MgBa$_{3}$P$_{2}$O (P4/mmm, tetragonal) (in the Ba$_{3}$CdP$_{2}$O lattice) was studied in DFT-PBE, where its calculated electronic band gap equals 0.60 eV.
Within DFT-PBE, Pb2HfSnO6 (Fm-3m) is found to have a calculated electronic band gap of 2.52 eV.
AlB$_{3}$N$_{4}$ (Imm2, orthorhombic) (at a pressure of 2 GPa) was studied in GFN1-xTB (tight binding), where its calculated electronic band gap equals 0.49 eV.
Within HSE06@PBE, GaAl2N3 (P3m1) (P3m1 order with 17% unlike pairs) is found to have a calculated electronic band gap of 4.29 eV. In the lab, GaAl2N3 (alloy, P63mc) shows a band gap of 4.87 eV (film, optical transmittance and reflectance).
GeSi$_{9}$ (Cm, monoclinic) (at a pressure of 3 GPa) was studied in GFN1-xTB (tight binding), where its calculated electronic band gap equals 0.44 eV.
Ge$_{3}$Sn (Fm-3m, cubic) was studied in PW91, where its calculated electronic band gap equals 0.00 eV.
Ir$_{3}$Ti$_{3}$GeSi$_{2}$ (P-62m, hexagonal) was studied in DFT (LDA), where its calculated electronic band gap equals 0.00 eV.
Within PBE0@PBE, WSnO$_{5}$ (Cm, monoclinic) (at a pressure of 2.5 GPa) is found to have a calculated electronic band gap of 4.77 eV.
Within HSE06@PBE, Al$_{3}$GaO$_{6}$ (R3, rhombohedral) is found to have a calculated electronic band gap of 6.66 eV. In the lab, Al3GaO6 (alloy, R-3c) shows a band gap of 7.88 eV (film, XPS energy-loss onset).
Within DFT-PBE, W$_{2}$Nb$_{2}$Se$_{5}$Te$_{3}$ (P3m1, trigonal) is found to have a calculated electronic band gap of 0.00 eV.
Within LAK, Ti$_{2}$HfBa$_{3}$O$_{9}$ (P4/mmm, tetragonal) (in the Ba$_{3}$HfZr$_{2}$O$_{9}$ lattice) is found to have a calculated electronic band gap of 2.03 eV.
Within RPBE, monoclinic ordered HgS<sub>0.25</sub>Se<sub>0.25</sub>Te<sub>0.5</sub> (Pm, No. 6) (at 1.5 GPa) is found to have a calculated electronic band gap of 0.00 eV.